Calculated properties

PBE+D3(BJ) run on epsilon-InSe, -2% biaxial strain in the (0001) plane finished: a = 3.944 Å, c-axis length = 16.80 Å, mass density = 5.688 g/cm^3, average nearest-neighbor distance ⟨dNN⟩ = 2.637 Å, shortest Se–X distance (X in the first shell) = 2.637 Å, distance from Se to its farthest first-shell neighbor = 2.638 Å [measured: unstrained InSe (P-6m2): a = 4.005, c = 16.64 Å (X-ray diffraction); unstrained InSe (rhombohedral, R3m): density = 5.53 g/cm³]
PBEsol run on cubic K3Sb finished: theoretical energy gap = 0.9 eV [measured: band gap = 1.4 eV (cubic, p-type photocathode)]
PBE run on LiMnO2 in P2/c, no. 13 finished: a = 2.798 Å, b lattice parameter = 5.733 Å, c-axis length = 5.462 Å, mass density = 4.142 g/cm^3, average nearest-neighbor distance ⟨dNN⟩ = 1.950 Å, lattice angle β of the conventional cell = 120.8 deg [measured: LiMnO2 (orthorhombic, Pmmn): density = 4.2 g/cm³]
PBEsol run on CdBe5Sb4 in P-42m, no. 111 (remark: doubtful) finished: DOS within ~0.2 eV of EF = 0.182 states/eV per atom
HSE06@PBE run on Pb2AlTaO6 in P4/mmm, no. 123, -1% biaxial strain in the (001) plane finished: theoretical energy gap = 3.1 eV
PBE run on CaCu5-type LaNi5 finished: DOS within ~0.2 eV of EF = 0.998 states/eV per atom, spin polarization near the Fermi level = -24.15 %, largest local spin magnetic moment μ_spin = 0.315 μB
LDA run on gamma′-Ni4N finished: magnetic moment = 0.3 μB per atom
PBEsol run on ZrSiC2 in P3m1, no. 156, -0.8% biaxial strain in the (0001) plane finished: directionally averaged hole effective mass (harmonic mean) = 0.974 m_0, total energy per atom referenced to zero strain = 1.790 meV per atom, mean in-plane stress σ∥ (positive = tensile) = -2.749 GPa
LDA run on ZnAl2P2I2 in R3m, no. 160, at 3 GPa finished: volume per atom = 23 Å3/atom
LDA run on VSnSe4, 2D form, +2% uniaxial strain along a shortest lattice vector (remark: doubtful) finished: largest local spin magnetic moment μ_spin = 0.001 μB
mBJ run on In3AlAs4 in Cm, no. 8, -1.5% biaxial strain in the (001) plane, other dimensions held finished: theoretical energy gap = 1.2 eV
SevenNet-l3i5 (machine-learned potential) run on Sn3SiC4 in P-43m, no. 215 finished: formation energy from the elements = 0.6 eV/atom
PBE run on Mg3CdZn2S6 in P3m1 finished: mass density = 3.118 g/cm^3, average nearest-neighbor distance ⟨dNN⟩ = 2.419 Å, a = 3.992 Å, c-axis length = 19.62 Å, mean S-site bond distance (CN = 4) = 2.449 Å
r2SCAN run on MnFe2Ni3 in P2/m, no. 10, +3% biaxial strain in the (001) plane finished: magnetic moment = 1.9 μB per atom
optB88-vdW run on altaite (PbTe) finished: volume per atom = 35 Å3/atom [measured: volume = 33.73 Å³/atom (diffraction)]
PBE run on SnSiO4 in Cmmm, no. 65 finished: mass density = 5.708 g/cm^3, average nearest-neighbor distance ⟨dNN⟩ = 1.854 Å, a = 6.328 Å, b lattice parameter = 6.506 Å, c-axis length = 2.979 Å, mean Si-site bond distance (CN = 6) = 1.846 Å
LDA run on CrGeTe3, 2D form, +2.4% biaxial strain in its plane finished: ionization energy = 5.4 eV
PBE run on YCoGa5 in P4/mmm, at 6 GPa finished: lowest optical phonon frequency at Γ (imaginary shown as negative) = 90.64 cm⁻¹
PBE0 run on LiAlCl4 in P-4m2, no. 115 finished: theoretical energy gap = 3.7 eV
PBEsol run on Hf5TiN6 in P4/mmm finished: a = 3.147 Å, c-axis length = 13.39 Å, mass density = 12.83 g/cm^3, average nearest-neighbor distance ⟨dNN⟩ = 2.194 Å, shortest Hf–X distance (X in the first shell) = 2.139 Å, distance from Hf to its farthest first-shell neighbor = 2.290 Å
r2SCAN run on α-PbO2-type SnO2, -0.75% uniaxial strain along [100] finished: lowest optical phonon frequency at Γ (imaginary shown as negative) = 145.0 cm⁻¹, average high-frequency dielectric constant = 4.203, direction-averaged n(0) = 2.050 [measured: unstrained SnO2 (P42/mnm): electronic permittivity = 4.05 (average over crystal directions); unstrained SnO2 (rutile, P42/mnm): refractive index = 2.006]
LDA (VWN) run on MoN in P63/mmc, no. 194, -2.4% biaxial strain in the (0001) plane, other dimensions held finished: theoretical energy gap = 0.0 eV [measured: unstrained MoN (P63mc): band gap = 0 eV (a metal, no gap)]
SevenNet-0+D3(BJ) (machine-learned potential) run on MgCdTe2 in R3m, no. 160 finished: isotropic shear modulus μ (Hill approximation) = 8.85 GPa, VRH-averaged elastic modulus E = 24.66 GPa, elastic modulus C11 = 53.56 GPa, elastic modulus C12 = 33.11 GPa, elastic modulus C13 = 30.22 GPa, elastic modulus C33 = 53.75 GPa
SevenNet-0 (machine-learned potential) run on pyrite-type FeTe2 in Pa-3, no. 205 (remark: doubtful: it includes the strain energy of another functional's geometry) finished: formation energy from the elements = -0.2 eV/atom [measured: FeTe2 (ε, Pnnm): formation enthalpy = -17.3 kcal/mol (298 K)]